{"compound": "intermetallic Y3Ir2AgIn3", "space_group": "P-62m, hexagonal", "system": "at p = 2 GPa", "method": "revTPSS", "calculated VBM–CBM gap [eV]": 0.00}
{"compound": "intermetallic CaAgSn2", "space_group": "P4/nmm, tetragonal", "method": "PET-MAD-S 1.6 (machine-learned potential)", "remark": "without LO-TO splitting", "highest optical phonon frequency at Γ [1/cm]": 189}
{"compound": "intermetallic Nb2AuAl", "space_group": "I4/mmm, tetragonal", "method": "PET-MAD-S 1.6 (machine-learned potential)", "stiffness matrix element C11 [GPa]": 190.4, "stiffness matrix element C12 [GPa]": 200.2, "stiffness matrix element C13 [GPa]": 126.4, "stiffness matrix element C33 [GPa]": 275.1, "stiffness matrix element C44 [GPa]": 104.0}
{"compound": "intermetallic UAu2", "space_group": "P6/mmm, hexagonal", "experiment": "volume 20.31 Å³/atom (diffraction)", "method": "DFT (r2SCAN)", "remark": "not the ground state; doubtful: it relaxed to a cell whose proportions differ from the given one's by over 8%", "average volume per atom [Å³ per atom]": 21.1}
{"compound": "intermetallic Hf5RhIr4", "space_group": "P4/mmm, tetragonal", "method": "MACE-MPA-0 (machine-learned potential)", "stiffness matrix element C44 [GPa]": 61.83, "polycrystalline Poisson's ratio ν (Hill average)": 0.430}
{"compound": "intermetallic NiCoPd3Al", "space_group": "P-6m2, hexagonal", "method": "PET-OMat-S (machine-learned potential)", "formation energy [eV atom⁻¹]": -0.23}
{"compound": "indium silver cobalt antimonide In3Ag2Co2Sb3", "space_group": "P3m1, trigonal", "system": "fixed In3Cu2Co2Sb3 cell", "method": "PET-OMat-S (machine-learned potential)", "stiffness matrix element C44 [GPa]": 42.90, "polycrystalline Poisson's ratio ν (Hill average)": 0.379, "vL (polycrystal) [km s⁻¹]": 4.084, "S-wave velocity of the polycrystalline material [km s⁻¹]": 1.803, "Debye temperature (elastic) [K]": 223.4}
{"compound": "Al2SSe2", "space_group": "Cc, monoclinic", "system": "uniaxial strain ∥ [001]: +0.5%", "method": "hybrid DFT (HSE06)", "calculated minimum direct band gap [eV]": 3.708, "reciprocal of the direction-averaged inverse hole effective mass [mₑ]": 1.538, "energy difference ΔE with respect to the unstrained lattice [meV/atom]": 0.128, "axial stress under uniaxial loading (tensile positive) [GPa]": 0.363}